Ba6HfTiO10 (I-42m)
functional: SevenNet-0 (machine-learned potential)
ΔHf: -2.93 eV per atom

A15 Nb3Pb (Pm-3n)
functional: PET-OMat-S (machine-learned potential)
ΔHf: 0.11 eV per atom
experimental value: formation enthalpy -41.6 kJ/mol (high-temperature direct synthesis calorimetry)